Simulation summary

compound; space group; system; functional; remark; result; experiment
Cu1 Ti1; P-6m2, no. 187; -; r2SCAN; -; volume 14.2 Å³ per atom; Cu1 Ti1 (P4/mmm): volume = 14.08 Å³/atom (diffraction)
N3 Ti2 Zr1; I4/mmm, no. 139; (001) plane strained biaxially by +1%; PET-MAD-S 1.6 (machine-learned potential); -; volume 10.7 Å³ per atom; -
InAlO3; R-3; on the lattice of GaAlO3; LDA; -; calculated smallest direct gap 3.573 eV; -
SnSi2; P3m1; -; GFN1-xTB (tight binding); -; volume 25.2 Å³ per atom; -
cubic double perovskite Sr2ZnMoO6; -; 5 GPa; PET-MAD-S 1.6 (machine-learned potential); -; volume 12.1 Å³ per atom; Sr2ZnMoO6 (I4/m) at ambient pressure: volume = 12.46 Å³/atom (diffraction)
Ga1 In3 P4; P-43m, no. 215; -; HSE06; -; calculated VBM–CBM gap 1.47 eV; In0.75Ga0.25P (P63mc): band gap = 1.6 eV (nanostructure, 10 K, photoluminescence assigned to band-to-band emission)
Al7PAs5Sb; Cm; on the lattice of Ga7PAs5Sb; HSE03; -; calculated VBM–CBM gap 0.79 eV; -
SnZrS2Se2; P-3m1; -; PET-OMat-S+D3(BJ) (machine-learned potential); -; bulk modulus B_0 37 GPa; -
RuP2; Pnnm; on the lattice of RuAs2; PBE; -; θ_D from the mean sound velocity 540.4 K; -
Hf2 S3 Te1; P3m1, no. 156; -; PBE+D3(BJ); -; heat of formation -1.46 eV per atom; -
Mg4 O5 Zn1; I4/mmm, no. 139; -; PBE; -; heat of formation -2.40 eV per atom; -
C4 Nb1 Ta3; Cmmm, no. 65; -; MACE-MPA-0 (machine-learned potential); -; volume 11.3 Å³ per atom; -
2H-SiC; P63mc; +1.5% biaxial strain in the (0001) plane; PBE; -; volume 10.9 Å³ per atom; unstrained SiC (P63mc): volume = 10.34 Å³/atom (diffraction)
Fe2CoSi; P4/mmm; -; PBE; -; "crystallographic density D_x 7.393 g/cm3; mean nearest-neighbor separation 2.445 Å; lattice parameter a 3.458 Å; c 3.733 Å; average Si-site bond length (12 nearest neighbors) 2.511 Å"; -
Cu2ZnO4; I41/amd; -0.5% biaxial strain in the (100) plane; MACE-MPA-0+D3(BJ) (machine-learned potential); -; "strain energy E_s 0.296 meV/atom; mean in-plane stress (negative in compression) -0.841 GPa"; -
Nb2W2Mo; Cm; +3% biaxial strain in the (001) plane; r2SCAN; -; calculated VBM–CBM gap 0.00 eV; -
zinc-blende SiSn; -; -; LDA; -; energy per atom referenced to the Cm structure 25.64 meV/atom; -
Cu2 Ga1 In1 O4; P-3m1, no. 164; -; r2SCAN; -; bulk modulus B_0 152 GPa; -
PbZrO3; I4/mcm; -; HSE06@PBE; -; calculated smallest direct gap 3.338 eV; -
Hg2 Se1 Te1; P3m1, no. 156; -; PBE; -; lowest Γ-point phonon frequency excluding acoustic modes (imaginary reported as negative) 18.24 cm^-1; -
Bi1 Sn1; P63/mmc, no. 194; -; PBE; -; "crystallographic density D_x 8.334 g/cm3; mean nearest-neighbor separation 3.201 Å; lattice parameter a 4.402 Å; c 7.782 Å; closest interatomic contact involving bismuth 3.201 Å"; -
Li1 Mn3 Ni2 O8; Imm2, no. 44; -; PBE+U; -; "lattice parameter a 5.844 Å; b 5.906 Å; c 8.592 Å"; -
Hf2 S3 Se3 Ti1; P3m1, no. 156; (0001) plane strained biaxially by -1.2%; PBE+D3(BJ); -; "strain energy E_s 3.093 meV/atom; mean in-plane stress (negative in compression) -1.722 GPa"; -
Sr2HfSnO6; C2/m; at 4 GPa; PBEsol; doubtful; orientationally averaged effective hole mass (harmonic average) 2.062 m_0; -
Ag2 Fe1 Ge1 Te4; I-42m, no. 121; -; PBEsol; not the ground state; "electronic density of states near the Fermi level (within about 0.2 eV) 0.794 states/eV per atom; spin polarisation of the electronic states near the Fermi level -32.61 %; largest local magnetic moment (spin contribution) 2.737 μ_B"; -
hexagonal close-packed elemental ruthenium; -; 4 GPa; r2SCAN; -; "electronic density of states near the Fermi level (within about 0.2 eV) 0.748 states/eV per atom; average Fermi velocity 6.952 10⁵ m/s"; -
Al1 Br1 Cu1 P1; -; free-standing 2D crystal, -1% in-plane biaxial strain; PBE; doubtful; electronic density of states near the Fermi level (within about 0.2 eV) 0.508 states/eV per atom; -
BST 50/50; P4/mmm, no. 123; +1.2% [100] uniaxial strain; RPBE; -; conduction-band effective mass 0.60 m_0; -
S6 Se1 Sn2 Ta1 Te1 V1; P3m1, no. 156; -; LDA; -; "electronic density of states near the Fermi level (within about 0.4 eV) 0.415 states/eV per atom; spin polarisation of the electronic states near the Fermi level 33.88 %; largest local magnetic moment (spin contribution) 1.126 μ_B"; -
Al2 O6 Pb1 Zr1; R32, no. 155; -; MACE-MPA-0+D3(BJ) (machine-learned potential); without LO-TO splitting; top zone-centre optical mode 761 cm^-1; -
C3 Ge5; Pmm2, no. 25; -; PET-MAD-S 1.6 (machine-learned potential); -; volume 14.1 Å³ per atom; -
Cd1 Te2 Zn1; P3m1, no. 156; -; PBE0; -; calculated smallest direct gap 2.181 eV; -